DFT results

Crystal, Symmetry, Case, experiment, Functional, Volume [Å³/atom]
CuS, "P4_2/mmc, tetragonal", -, CuS (P63/mmc): volume = 16.97 Å³/atom (diffraction), GGA-PBEsol, 17.4
SiO2, "Ima2, orthorhombic", +2% biaxial strain in the (001) plane, unstrained SiO2 (P3121): volume = 12.62 Å³/atom (diffraction), GGA-PBEsol, 19.1
ZrWSi2, "Pmmm, orthorhombic", at 6 GPa, -, DFT-LDA, 14.9
Ba2ZrTiO6, P4/mmm, -0.5% biaxial strain in the (110) plane, -, rigid-ion Morse (force field), 13.7
Ba2SrSi6N2O12, "P3, trigonal", at 6 GPa, -, MACE-MPA-0 (machine-learned potential), 13.0
Nb2MoGe2Si4, "Cm, monoclinic", -, -, GGA-PBEsol, 14.8
Pd, "Fm-3m, cubic", -, volume = 14.71 Å³/atom (diffraction), GGA-PBE, 15.3
HfTi3Si3Ge, "Pm, monoclinic", -0.8% biaxial strain in the (010) plane, -, GGA-PBEsol, 15.3
SnO2, "C222_1, orthorhombic", -, SnO2 (P42/mnm): volume = 11.92 Å³/atom (diffraction), r²SCAN, 22.7
Ge4SSe3, "Pm, monoclinic", +2.4% uniaxial strain along [100], -, DFT-LDA, 21.0
CaMgCd2Cl8, P2/m, -, -, PBE+D3(BJ), 24.9
anatase (TiO2), -, +1.2% uniaxial strain along [001], unstrained TiO2 (I41/amd): volume = 11.36 Å³/atom (diffraction), rev-vdW-DF2, 11.6
LiF2H, R-3m, -1% biaxial strain in the (0001) plane, -, GGA-PBE, 8.6
GeBiSbTe4, P2, +1.2% biaxial strain in the (001) plane, -, SevenNet-l3i5 (machine-learned potential), 34.3
YSnPBr, R3m, -, -, rVV10, 28.9
PbTiN2, "P4/nmm, tetragonal", -2.4% biaxial strain in the (100) plane, -, r²SCAN, 14.1